| compound | space group | case | functional | remark | volume [Å3/atom] | measured |
|---|---|---|---|---|---|---|
| ZrCl4 | P2/c, #13 | -1% uniaxial strain parallel to [100] | optB88-vdW | - | 25.7 | unstrained ZrCl4 (P2/c): volume = 27.82 Å³/atom (diffraction) |
| Ca2FeTaO6 | I4/m, #87 | - | PET-OMat-S (machine-learned potential) | not the ground state | 11.7 | - |
| Sr2PbSnO6 | I4/m, #87 | at a pressure of 6 GPa | r²SCAN | - | 13.5 | - |
| In2AlAs2Sb | Imm2, #44 | - | PET-OMAD-S (machine-learned potential) | - | 28.4 | - |
| LaScO3 | P3m1, #156 | - | PET-OMat-S (machine-learned potential) | - | 14.2 | LaScO3 (Pnma): volume = 13.31 Å³/atom (diffraction) |
| NaGaF4 | R-3m, #166 | - | PET-MAD-S 1.6 (machine-learned potential) | - | 11.1 | - |
| YScGa4N6 | Cm, #8 | ε_biax = -1.6% in the (100) plane | PET-OMAD-S (machine-learned potential) | - | 12.5 | - |
| TaCuS2 | P63mc, #186 | ε_biax = -3% in the (0001) plane | GGA-PBE | - | 15.8 | - |